Computed values

| formula | symmetry | theory | remark | result | lab value |
|---|---|---|---|---|---|
| RbCa(CO3)F | P-6m2 | DFT-HSE06 | - | computed lowest direct bandgap 6.15 eV | - |
| Sr2BiSbO6 | P2_1/c | DFT-HSE06 | - | computed lowest direct bandgap 4.02 eV; computed E_g (with SOC) 2.83 eV; theoretical density 6.83 g/cm3; energy above the convex hull of competing phases 19 meV/atom | - |
| RbBaLaTi3O9 | Pmn2_1 | DFT-HSE06 | - | computed lowest direct bandgap 3.28 eV | - |
| lead tantalum oxide Pb2Ta2O7 | Cmc2_1 | DFT-HSE06 | - | computed lowest direct bandgap 4.39 eV; computed E_g (with SOC) 4.02 eV; theoretical density 9.42 g/cm3; energy above the convex hull of competing phases 40 meV/atom | - |
| Rb2(N3)I | P4/mbm | DFT-HSE06 | - | computed lowest direct bandgap 5.44 eV | - |
| sodium zirconium chloride Na2ZrCl6 | P2_12_12_1 | DFT-HSE06 | - | computed lowest direct bandgap 4.99 eV | - |
| AlIBr4 | C2 | DFT-HSE06 | - | computed lowest direct bandgap 2.69 eV | - |
| K3Ta3O6(BO3)2 | P-62m | DFT-r2SCAN | - | computed lowest direct bandgap 3.32 eV | optical gap = 4.2 eV (at an unstated temperature) |
| sodium lithium sulfide NaLiS | Pnma | DFT-HSE06 | - | computed lowest direct bandgap 4.41 eV | - |
| 3R-MoSe2 | - | DFT-HSE06 | - | computed lowest direct bandgap 1.89 eV | MoSe2 (2H, P63/mmc): smallest direct gap = 1.69 eV (single crystal, 77 K, A exciton series limit, E perpendicular to c, exciton absorption series) |
| Rb3AlCl6 | Fm-3m | r2SCAN+rVV10 | - | computed lowest direct bandgap 5.34 eV | - |
| K2CdI2F2 | I4/mmm | vdW-DF3-opt2 | - | computed lowest direct bandgap 2.44 eV | - |
| barium cerium arsenide BaCeAs2 | P6_3/mmc | DFT-HSE06 | - | computed lowest direct bandgap 1.21 eV | - |
| lithium nitride LiN3 | I-4m2 | DFT-HSE06 | - | computed lowest direct bandgap 5.55 eV | - |
| NaRuBr3 | R-3 | DFT-HSE06 | - | computed lowest direct bandgap 2.87 eV | - |
| Ba2ZrPoO6 | R-3 | DFT-HSE06 | - | computed lowest direct bandgap 3.83 eV | - |
| hafnium sulfide HfS3 | P2_1/m | HSE06+D3 | - | computed lowest direct bandgap 1.96 eV; computed E_g (with SOC) 1.87 eV; theoretical density 5.83 g/cm3; energy above the convex hull of competing phases -75 meV/atom | optical gap = 2.8 eV (ZrSe3 type, optical absorption), density = 5.7 g/cm³; HfS3 (monoclinic ZrSe3-type, P21/m): smallest direct gap = 2.3 eV (nanostructure, UV-vis-NIR absorption) |
| copper niobium palladium telluride Cu3NbPdTe4 | P-43m | DFT-HSE06 | - | computed lowest direct bandgap 1.52 eV | - |
| SrAuTeF | P4/nmm | DFT-HSE06 | - | computed lowest direct bandgap 1.52 eV | - |
| lanthanum niobium oxide LaNbO4 | P2_1/c | DFT-HSE06 | - | computed lowest direct bandgap 4.88 eV | LaNbO4 (monoclinic fergusonite, C2/c): band gap = 4.35 eV (powder, UV-vis diffuse reflectance) |
| PtHf2Se4S2 | P3m1 | DFT-HSE06 | - | computed lowest direct bandgap 1.74 eV | - |
| ThTiGeO6 | Cm | DFT-HSE06 | - | computed lowest direct bandgap 5.09 eV | - |
| cesium titanium oxide Cs2TiO3 | Cmcm | DFT-HSE06 | - | computed lowest direct bandgap 5.14 eV | - |
| radium holmium oxide Ra3Ho4O9 | R32 | DFT-HSE06 | 4f levels left out | computed lowest direct bandgap 4.37 eV | - |